Calculated properties

| compound | symmetry | system | method | atomic volume [Å³ per atom] | observed |
|---|---|---|---|---|---|
| Hf₄Al | I4/m, no. 87 | - | r2SCAN+D3(BJ) | 20.6 | - |
| ZnMoN₂ | P6₃/mmc, no. 194 | +0.5% biaxial strain parallel to (0001) | r²SCAN | 9.9 | - |
| ilmenite-type MnNiO₃ | - | - | CHGNet 0.3.0 (machine-learned potential) | 10.0 | - |
| rock-salt indium nitride | Fm-3m, no. 225 | +1% [111] uniaxial strain | GFN1-xTB (tight binding) | 14.4 | unstrained InN (P63mc): volume 15.39 Å³/atom (diffraction) |
| Ba₄Ge₃O₁₀ | I4/mmm, no. 139 | - | GGA-PBEsol | 13.0 | - |
| SnSi₃ | Cm, no. 8 | +3% biaxial strain parallel to (001) | GFN1-xTB (tight binding) | 24.9 | - |
| GeSi₇ | Amm2, no. 38 | - | PET-OMAD-S (machine-learned potential) | 20.3 | - |
| Ga3AlN4 | P-43m | +0.8% uniaxial strain along [001] | r²SCAN | 11.2 | - |
| gamma''-NbNi₃ | - | -1% [001] uniaxial strain | GGA-PBEsol | 11.9 | unstrained NbNi3 (I4/mmm): volume 12.14 Å³/atom (diffraction) |
| Zr₃Ag₂AuAl₃ | P-62m, no. 189 | - | PET-MAD-S 1.6 (machine-learned potential) | 18.6 | - |
| Hf₂SnSSe₅ | P3m1, no. 156 | - | r2SCAN+rVV10 | 25.2 | - |
| AgTlO₂ | C2/m, no. 12 | - | MACE-MPA-0 (machine-learned potential) | 17.2 | - |
| GeO₂ (germanium dioxide) | C2/m, no. 12 | - | rigid-ion Morse (force field) | 9.9 | GeO2 (P42/mnm): volume 9.22 Å³/atom (diffraction) |
| ScInAl₂N₄ | I-4, no. 82 | - | r²SCAN | 12.5 | - |
| Nb₆MoZn | I4/mmm, no. 139 | - | HSE | 17.1 | - |
| Ag₂HgSiSe₃Te | Cm, no. 8 | +0.75% biaxial strain parallel to (001) | PET-OMat-S (machine-learned potential) | 28.2 | - |